Simulation summary

Mo<sub>6</sub>ZnSi (space group #200) by linear response in r2SCAN => electron-phonon coupling λ 0.41
BaCd<sub>4</sub>Ge<sub>2</sub> (space group #136) by linear response in PBEsol => electron-phonon coupling λ 0.70
Li<sub>3</sub>Sc<sub>5</sub>O<sub>8</sub> (space group #166) by linear response in r2SCAN => electron-phonon coupling λ 0.54
Ga<sub>4</sub>Se<sub>3</sub>S<sub>2</sub> (space group #12) by linear response in r2SCAN => electron-phonon coupling λ 0.61
Y<sub>2</sub>Ge (space group #63), spin-orbit: if heavy by linear response in r2SCAN => electron-phonon coupling λ 0.14
Sc<sub>3</sub>IrB<sub>7</sub> (space group #63) by linear response in r2SCAN => electron-phonon coupling λ 0.24
Ti2Ag5 (space group I4/mmm) by linear response in r2SCAN => electron-phonon coupling λ 0.16
Ti3C2N (space group P-3m1) by linear response in r2SCAN => electron-phonon coupling λ 0.32
MgZr<sub>8</sub> (space group #63), spin-orbit: if heavy by linear response in r2SCAN => electron-phonon coupling λ 0.57
DyAuTl<sub>2</sub> (space group #139) by linear response in r2SCAN => electron-phonon coupling λ 0.69
TiNbAlC (space group P-3m1) by linear response in r2SCAN => electron-phonon coupling λ 0.20
ZrTa5C6 (space group C2/m) by linear response in r2SCAN => electron-phonon coupling λ 0.81
BaZn (space group #62) by linear response in r2SCAN => electron-phonon coupling λ 0.75
WNiB2 (space group Pnma) by linear response in r2SCAN => electron-phonon coupling λ 0.27
B2 CuZn by linear response in r2SCAN => electron-phonon coupling λ 0.30
CaMg4Cu2 (space group P42/mnm) by linear response in r2SCAN => electron-phonon coupling λ 0.24
NiZnAl<sub>4</sub> (space group #141) by linear response in r2SCAN => electron-phonon coupling λ 0.32
rock-salt zirconium(III) nitride (space group #225) by linear response in r2SCAN => electron-phonon coupling λ 0.84; vs observed: electron–phonon coupling constant 0.627 (by McMillan's formula from the critical temperature)
In3HfO6 (space group R-3) by linear response in r2SCAN => electron-phonon coupling λ 0.68
Ho<sub>2</sub>NiSi (space group #38), spin-orbit: if heavy by linear response in r2SCAN => electron-phonon coupling λ 0.37
TmNiSi<sub>2</sub> (space group #63) by linear response in r2SCAN => electron-phonon coupling λ 0.39
MgSc<sub>2</sub>S<sub>3</sub> (space group #164) by linear response in PBEsol => electron-phonon coupling λ 0.46
TiMo<sub>2</sub>B<sub>2</sub> (space group #127) by linear response in r2SCAN => electron-phonon coupling λ 0.184
Ag4Ga (space group I4/m) by linear response in r2SCAN => electron-phonon coupling λ 0.42